CuNaTe [#215]; DFT-r2SCAN; cell volume per atom 33 Å³/atom; vs experiment: CuNaTe (P4/nmm): volume = 22.73 Å³/atom (diffraction)
Ta2N [Pnnm]; DFT-PBE; bulk modulus B 280 GPa; vs experiment: Ta2N (phase not stated): bulk modulus = 360 GPa
Be$_{3}$ClFH$_{4}$ [#1]; DFT-HSE06; decomposition energy ΔE$_{d}$ (compound minus competing phases) 30 meV per atom
CuCo3Ru4O12 [Im-3]; DFT-r2SCAN; ΔH$_{f}$ -1.0 eV atom⁻¹
Ba$_{2}$BiO$_{6}$Os [#148]; DFT-r2SCAN; ρ 8.31 g/cm^3; decomposition energy ΔE$_{d}$ (compound minus competing phases) -10 meV per atom; atomisation energy per atom 5.20 eV atom⁻¹
BeCs$_{4}$P$_{2}$ [#166]; r2SCAN+rVV10; ΔH$_{f}$ -0.5 eV atom⁻¹
BI$_{3}$ [#194]; HSE06+D3; net magnetic moment μ 0.0 Bohr magnetons per atom
BrIrTe [#156]; r2SCAN+rVV10; ρ 8.64 g/cm^3; atomisation energy per atom 4.16 eV atom⁻¹
Cu$_{2}$MgSe$_{4}$Si [#31]; r2SCAN+rVV10; ΔH$_{f}$ -0.6 eV atom⁻¹
I$_{6}$MnNb [#146]; r2SCAN+U+rVV10; ρ 5.14 g/cm^3; decomposition energy ΔE$_{d}$ (compound minus competing phases) 25 meV per atom; DOS at E$_{F}$ 0.15 per eV per atom
Ra3Al2O6 [P-1]; DFT-r2SCAN; ΔH$_{f}$ -3.0 eV atom⁻¹
MoP$_{2}$V [#44]; DFT-r2SCAN; cell volume per atom 14 Å³/atom